First-principles data

DFT (r2SCAN) run on Li4Cl3Br in C2/m, -1.2% biaxial strain in the (010) plane (remark: doubtful) finished: hole mass (harmonic mean over directions) = 1.116 m_e
DFT (PBEsol) run on hexagonal HfCrN2 in P-6m2 finished: density of states within about 0.2 eV of the Fermi level = 0.496 states/eV per atom, mean Fermi velocity = 2.876 10⁵ m/s, spin polarisation near the Fermi level = 35.30 %, largest spin moment on one atom = 1.699 μB
revPBE run on TaWMo2 in P2/m, -2% biaxial strain in the (001) plane finished: theoretical band gap = 0.00 eV
DFT (PBEsol) run on monoclinic IrNi3Si4 in Pm finished: volume = 12.5 Å³ per atom
GFN1-xTB (tight binding) run on monoclinic Ti3SiO8 in C2/m, +0.8% biaxial strain in the (001) plane finished: theoretical smallest direct gap = 1.455 eV
DFT (r2SCAN) run on trigonal CoNiCu in P3m1 (remark: doubtful: it includes the strain energy of another functional's geometry) finished: formation energy = 0.06 eV per atom
DFT (PBE) run on monoclinic Na2H2SbI in Pm finished: electron effective mass = 0.12 electron masses
PET-OMAD-S (machine-learned potential) run on rhombohedral SnHgSTe in R3m finished: elastic constant C11 = 52.72 GPa, elastic constant C12 = 27.16 GPa, elastic constant C13 = 9.83 GPa, elastic constant C33 = 28.38 GPa, elastic constant C44 = -16.50 GPa
PET-OMAD-S (machine-learned potential) run on M'-YTaO4, +1% uniaxial strain along [001] finished: energy relative to the unstrained cell = 0.865 meV/atom, uniaxial stress, positive in tension = 2.316 GPa
PET-MAD-S 1.6 (machine-learned potential) run on hexagonal Cs2TiGe3O9 in P63/m, +1.5% biaxial strain in the (0001) plane, other dimensions held finished: energy relative to the unstrained cell = 3.248 meV/atom, mean in-plane stress, positive in tension = 2.068 GPa
SevenNet-0 (machine-learned potential) run on rhombohedral In6GaAs7 in R3m finished: bulk modulus = 42 GPa
MACE-MPA-0 (machine-learned potential) run on hexagonal WTiSi2 in P-6m2 (remark: without LO-TO splitting) finished: highest zone-center phonon = 231 cm⁻¹
DFT (PBEsol) run on orthorhombic In2GaSbAs2 in Imm2 finished: formation energy = -0.15 eV per atom
DFT (r2SCAN) run on layered hexagonal ScN finished: volume = 13.4 Å³ per atom; vs experiment: ScN (Fm-3m): volume = 11.46 Å³/atom (diffraction)
PET-OMat-S (machine-learned potential) run on trigonal TiNb3Cu6Al2 in P-3m1 finished: shear modulus (Hill average) = 32.45 GPa, Young's modulus (Hill average) = 90.74 GPa, elastic constant C11 = 222.6 GPa, elastic constant C12 = 123.6 GPa, elastic constant C13 = 98.72 GPa, elastic constant C33 = 246.7 GPa
DFT (PBE) run on cubic ZnFe2Se4 in Fd-3m finished: magnetic moment = 0.29 μB per atom
DFT (PBE) run on SnSe2, nanosheet, on the lattice of SnS2 finished: theoretical smallest direct gap = 1.085 eV
PBE+D3(BJ) run on AlSbO4 in P3221 finished: theoretical band gap = 2.64 eV
MACE-MPA-0 (machine-learned potential) run on rhombohedral ScGa2AlO6 in R3 finished: volume = 10.1 Å³ per atom
DFT (PBE) run on tetragonal HfTaTi2O8 in P-4m2 finished: largest spin moment on one atom = 0.432 μB
DFT (PBE) run on tetragonal SiO2 in I4/mmm, +1.5% biaxial strain in the (001) plane finished: theoretical band gap = 5.18 eV; vs experiment: unstrained SiO2 (amorphous, fused silica): band gap = 9.0 eV (298 K)
DFT (r2SCAN) run on rhombohedral Hf8C5 in R-3m finished: volume = 15.2 Å³ per atom
DFT (PBE) run on hexagonal CaGa2P2 in P63/mmc, at 3 GPa (remark: without LO-TO splitting) finished: highest zone-center phonon = 330 cm⁻¹
DFT (r2SCAN) run on strontiofluorite (SrF2), at 8 GPa finished: volume = 14.9 Å³ per atom; vs experiment: SrF2 (Fm-3m) at ambient pressure: volume = 15.54 Å³/atom (diffraction)
DFT (PBEsol) run on Nb2MnB2 in P4/mbm, spins ferromagnetic finished: volume = 11.0 Å³ per atom
DFT (LDA) run on KLiO8I2 in R-3m, at 7.5 GPa finished: theoretical band gap = 1.67 eV
DFT (PBEsol) run on zinc-blende BeS in F-43m finished: static dielectric constant = 7.3
HSE06@PBE run on tetragonal Cs2SnCdI6 in P4/m, +0.75% biaxial strain in the (100) plane finished: theoretical band gap = 1.21 eV
BLYP run on rhombohedral Ag2Cu2Al in R3m, +1.2% uniaxial strain along [0001] (remark: doubtful: the k-mesh, or the interpolation on it, may be too coarse) finished: density of states within about 0.2 eV of the Fermi level = 0.286 states/eV per atom
PET-OMat-S (machine-learned potential) run on rhombohedral Cd2Zn3S4Se in R3m finished: lowest optical phonon at the zone centre (negative if imaginary) = 27.87 cm⁻¹
DFT (LDA) run on rhombohedral GaBAsSb in R3m, at 7.5 GPa finished: lattice constant a = 3.195 Å, lattice constant c = 23.72 Å, density = 6.588 g/cm³, mean distance to the nearest neighbour = 2.180 Å, shortest distance from As to its first shell of neighbours = 1.957 Å, longest distance from As to its first shell of neighbours = 1.957 Å
PET-OMat-S (machine-learned potential) run on rhombohedral ordered Si0.5Sn0.5 in R3m, -1% biaxial strain in the (0001) plane finished: volume = 27.5 Å³ per atom